Computed values

Within PET-OMATPES (a learned potential that was trained on r2SCAN), at its own relaxed structure and not DFT's, Al4W (Cm) is found to have a heat of formation of -0.15 eV atom⁻¹.
spinel Ti2LiO4 (Fd-3m) was studied in optB88-vdW, where its volume per atom equals 10.6 Å3/atom. When it is measured, the volume is 10.55 Å³/atom (diffraction).
Within LAK, delafossite CoPdO2 (R-3m) is found to have a C33 of 519 GPa, a C44 of 54.1 GPa and a C66 of 103 GPa.
layered perovskite Sr2RuO4 (I4/mmm) was studied in AM05, where its magnetization M equals 0.04 Bohr magnetons per atom.
Within HSE06+D3, NaBa4Sb3O12 (Im-3m) is found to have a heat of formation of -2.33 eV atom⁻¹.
Within PBE+D3, CuCs2Cl4 (Pnma) (remark: in its own antiferromagnetic order) is found to have a magnetization M of 0.00 Bohr magnetons per atom. When CuCs2Cl4 (tetragonal layered, I4/mmm) is measured, the saturation moment per atom is 0.1557 μB (in the basal plane, 2 K, SQUID magnetization).
AlB2-type CrB2 was studied in HSE06+D3, where its heat of formation equals -0.33 eV atom⁻¹. Measurements on it find a formation enthalpy of -30 kcal/mol (hexagonal).
Within DFT-PBE, Mo3Mn2O8 (P63mc) is found to have a lattice constant a of 5.823 Å and a c of 10.264 Å. Experimentally, Mo3Mn2O8 (P63mc) has a = 5.8, c = 10.242 Å (single crystal, single-crystal X-ray diffraction).